Simulation summary

According to r²SCAN, tetragonal yttrium cobalt antimonide (YCoSb$_{2}$) (P4/nmm, No. 129) has an E$_{f}$ of -0.6 eV per atom.
According to r2SCAN+U, Na2Gd2Ti3O10 (I4/mmm) has an E$_{f}$ of -3.2 eV per atom.
According to r2SCAN+U, orthorhombic lithium lanthanum nickel oxide (LiLa$_{4}$NiO$_{8}$) (Cmmm, No. 65) has a computed electronic band gap of 2.1 eV.
At the r²SCAN level, the (21$\bar{3}$0) surface of hexagonal HfZr$_{2}$ intermetallic (P6/mmm, No. 191) shows an electron work function of 3.8 eV.
At the HSE06+D3 level, trigonal La$_{2}$TeS$_{2}$ (P$\bar{3}$m1, No. 164) shows an atomic volume of 29 Å³ per atom.
At the r2SCAN+DMFT at 600 K with a fixed double counting level, tetragonal Mn$_{2}$FeAl$_{3}$ intermetallic (P4/mmm, No. 123) shows a change in resistivity ρ on lowering the assumed scattering rate from Γ to Γ/10 of 9 %, a thermoelectric power factor S²σ of the paramagnetic phase at 600 K from DMFT of 0.0 μW/(cm K²) and a paramagnetic DMFT electronic thermal conductivity at 600 K of 11.3 W/m·K.
At the Boltzmann equation in r2SCAN, with Hg's mass set to 112.4 level, orthorhombic magnesium mercury telluride (Mg$_{2}$HgTe$_{3}$) (Imm2, No. 44) (temperature: 300, mass of: Hg, mass: 112.4) shows a Tr(κ$_{ph}$)/3 at T = 300 K from the phonon Boltzmann equation at the r2SCAN level, with one atomic species assigned a different mass of 2.43 W/m·K, a largest eigenvalue of κ$_{lat}$ (r2SCAN, phonon BTE, T = 300 K, one element's mass altered) of 2.85 W/m·K, a lattice thermal conductivity along the least conductive direction at 300 K (BTE, r2SCAN, one element's atomic mass modified) of 2.13 W/m·K, a r2SCAN-BTE phonon thermal conductivity anisotropy factor (highest/lowest direction) at 300 K after changing the atomic mass of one element of 1.34, an orientationally averaged lattice thermal conductivity κ$_{l}$ at 300 K with monoisotopic elements and mass substitution on one species (Peierls–Boltzmann equation, r2SCAN) of 2.46 W/m·K and a mean relative phonon linewidth at 300 K (BTE, r2SCAN, one element's mass changed) of 2.37 %.
According to linear response in r2SCAN, cubic niobium aluminum carbide (Nb$_{3}$Al$_{2}$C) (P4$_{1}$32, No. 213) has a λ$_{e}$-ph of 0.29.
According to strained cells' stresses (r2SCAN+rVV10), BaCaSn (Pnma) has a longitudinal modulus M passed to AMSET of 58 GPa.
At the r²SCAN level, orthorhombic hafnium titanium germanide (HfTiGe$_{4}$) (Amm2, No. 38) shows an E$_{f}$ of -0.4 eV per atom.
At the r2SCAN+rVV10, from the Fermi surface level, monoclinic Cs$_{2}$Sb$_{3}$Te$_{6}$ (C2/m, No. 12) shows a mean intraband plasma frequency of 1.87 eV.
According to r2SCAN with the coupling to phonons, tetragonal strontium gallium germanide (SrGa$_{3}$Ge) (I4mm, No. 107) has a Sommerfeld coefficient γ (r2SCAN, SOC-corrected where applicable) of 4.16 mJ/(mol K²).
At the r2SCAN+rVV10 level, the (131) surface of In3AlCl6 (Cmc21) shows a surface formation energy of 0.1 J/m^2.
According to r²SCAN, the (010) surface of orthorhombic barium palladium phosphide (BaPd$_{5}$P$_{3}$) (Cmcm, No. 63) has an electron work function of 4.3 eV.
According to r2SCAN+rVV10, orthorhombic strontium indium phosphide (Sr$_{3}$In$_{2}$P$_{4}$) (Pnnm, No. 58) has a net magnetic moment μ of 0.0 Bohr magnetons per atom.
At the r2SCAN+rVV10 level, the (210) surface of tetragonal Th$_{2}$Rh$_{2}$Hg intermetallic (P4/mbm, No. 127) shows a surface formation energy of 1.6 J/m^2.
According to r²SCAN, rhombohedral CdAlSbTe (R3m, No. 160) has an E$_{f}$ of -0.4 eV per atom.
Measurements on Ga2AlN3 (alloy, P63mc) find a band gap of 4.09 eV (film, photoluminescence peak). According to r²SCAN, orthorhombic gallium aluminum nitride (Ga$_{2}$AlN$_{3}$) (Imm2, No. 44) has a computed smallest direct gap of 2.94 eV.
According to G₀W₀@r2SCAN, monoclinic barium tin oxide (Ba$_{2}$Sn$_{3}$O$_{8}$) (C2/m, No. 12) (start: r²SCAN) has a lowest direct r2SCAN+G0W0 bandgap of 5.08 eV and a minimum direct gap minus fundamental gap from G0W0 on top of r2SCAN of 0.57 eV.
At the r²SCAN level, hexagonal CaAl$_{9}$TiO$_{15}$(BO$_{3}$) (P6$_{3}$/m, No. 176) shows an atomic volume of 9 Å³ per atom.
According to r2SCAN+U, orthorhombic SrCrO(BO$_{3}$) (Pnma, No. 62) (remark: the magnetic order is undecided) has a max. atomic moment of 2.37 Bohr magnetons, a magnetization of 0.00 T and an energetic preference for ferromagnetism over the lowest-lying alternative ordering of 0.0 meV per magnetic atom.
At the r2SCAN, at 300 K with vibrations level, hexagonal zinc titanium nitride (ZnTi$_{4}$N$_{3}$) (P6$_{3}$/mmc, No. 194) shows an equilibrium volume at 300 K (r2SCAN + phonons) of 11.34 Å³ per atom.
At the r²SCAN level, orthorhombic Pr$_{2}$O$_{2}$(CO$_{3}$) (Fmm2, No. 42) shows an E$_{f}$ of -2.9 eV per atom.
According to r2SCAN+rVV10, for the best-conducting or the mean polarisation, tetragonal scandium hafnium antimonide (ScHfSb) (P4/nmm, No. 129) (remark: above a zero of ε1 at 1.26 eV that is too damped to count) has a lowest plasmon energy ħω_p (highest-conductivity or averaged polarization) of 16.93 eV.
According to r2SCAN+rVV10, the (110) surface of orthorhombic cesium tin telluride (CsSn$_{6}$Te$_{8}$) (Immm, No. 71) has a surface formation energy of 0.3 J/m^2.
According to r2SCAN+rVV10, MgSnP2 (I-42d) has a computed electronic band gap of 1.8 eV.
Experiment gives PdSbSe (P213) a density of 8.09 g/cm³ (milotaite, calculated from X-ray cell). At the GGA-PBEsol level, ullmannite-type PdSbSe shows a ρ of 8.11 g/cm^3, an E$_{hull}$ (compound itself excluded from the hull) of -70 meV per atom and a DOS at the Fermi level of 0.41 per eV per atom.
According to r²SCAN, orthorhombic Sn$_{7}$GeO$_{16}$ (Immm, No. 71) has a ρ of 6.84 g/cm^3, an E$_{hull}$ (compound itself excluded from the hull) of 20 meV per atom and a cohesive energy of the solid of 4.85 eV per atom.
At the HSE level, monoclinic MgB$_{2}$O$_{4}$ (C2/c, No. 15) shows a BTE-calculated a-axis lattice thermal conductivity κ$_{L}$ at T = 300 K at the HSE06 level of 14.19 W/m·K, a HSE06-BTE κ$_{l}$ ∥ b at 300 K of 17.47 W/m·K, a lattice part of the thermal conductivity parallel to c at 300 K (Boltzmann transport theory, HSE06 hybrid DFT) of 28.09 W/m·K, a phonon MFP at 50% of cumulative κ$_{L}$ at 300 K from the HSE06 Boltzmann transport equation of 28.6 nm, an isotopically pure mean κ$_{L}$ at 300 K (HSE06, BTE) of 19.53 W/m·K and a four-phonon scattering fraction for heat-carrying phonons at 300 K (BTE, HSE06) of 8.0 %.
According to r2SCAN+U, trigonal magnesium nickel fluoride (MgNi$_{2}$F$_{6}$) (P$\bar{3}$1m, No. 162) has an E$_{f}$ of -2.8 eV per atom.
At the r2SCAN0 level, tetragonal Sr$_{3}$GeO$_{5}$ (P4/ncc, No. 130) shows a static dielectric constant ε$_{0}$ of 12.
At the evGW0 from r2SCAN level, trigonal magnesium zinc telluride (MgZn$_{4}$Te$_{5}$) (P3m1, No. 156) shows an evGW0 direct band gap of 2.74 eV.